DD-r2SCANH predicts that monoclinic CsI2 in #12 (-2% biaxial strain in the (100) plane) has a calculated E_g (direct) of 3.168 eV.
WC predicts that full-Heusler Ba2AuSb has a calculated E_g (direct) of 0.901 eV.
HSE06 hybrid DFT predicts that KInCl3 in R3 (+1% biaxial strain in the (0001) plane, other dimensions held) has a calculated E_g (direct) of 3.472 eV.
r2SCAN+D3(BJ) gives trigonal HfP2O6F2 in #164 a calculated E_g (direct) of 5.504 eV.
HSE06 hybrid DFT gives rhombohedral Mg2Pb3S3Se2 in #166 (+1% biaxial strain in the (10-10) plane) a calculated E_g (direct) of 1.434 eV, a strain energy per atom of 1.525 meV atom⁻¹ and a mean biaxial stress (tension positive) of 1.010 GPa.
HSE06@PBE predicts that tetragonal K2PtCl4 in #123 has a calculated E_g (direct) of 3.344 eV.
TASK predicts that tetragonal ordered Mg0.4Cd0.6Te in #119 (+2.4% uniaxial strain along [100], other dimensions held) has a calculated E_g (direct) of 2.529 eV. Experimentally, Mg0.4Cd0.6Te (alloy, F-43m) has a band gap of 2.35 eV (film, 5 K).
HSE06 hybrid DFT predicts that monoclinic LaSc5O9 in #8 (-1.6% uniaxial strain along [010]) has a calculated E_g (direct) of 4.905 eV.
DD-RSH-CAM gives Li2TeI6 in P-31m a calculated E_g (direct) of 2.989 eV.
DD-PBE0 gives monoclinic BaAg2SnS2Se2 in #5 (-1% biaxial strain in the (001) plane) a calculated E_g (direct) of 1.758 eV.
DFT-LDA gives monoclinic GaAl2N2P in #8 (+2.4% biaxial strain in the (100) plane) a calculated E_g (direct) of 0.341 eV.
HSE06 hybrid DFT gives cubic Hf3SiO8 in #215 a calculated E_g (direct) of 6.072 eV.
HSEsol predicts that rhombohedral KInO2 in #160 has a calculated E_g (direct) of 3.868 eV.
HSE06 hybrid DFT gives orthorhombic ordered Si0.5Ge0.125Sn0.375 in #25 (-0.8% biaxial strain in the (010) plane) a calculated E_g (direct) of 0.474 eV, a strain energy per atom of 1.608 meV atom⁻¹ and a mean biaxial stress (tension positive) of -1.287 GPa.
HSE06 hybrid DFT predicts that tetragonal scheelite BiVO4 (+3% biaxial strain in the (110) plane, other dimensions held) has a calculated E_g (direct) of 3.479 eV.
evGW0@PBEsol gives rhombohedral ordered Cd0.5Zn0.5Te in #160 a calculated E_g (direct) of 1.658 eV.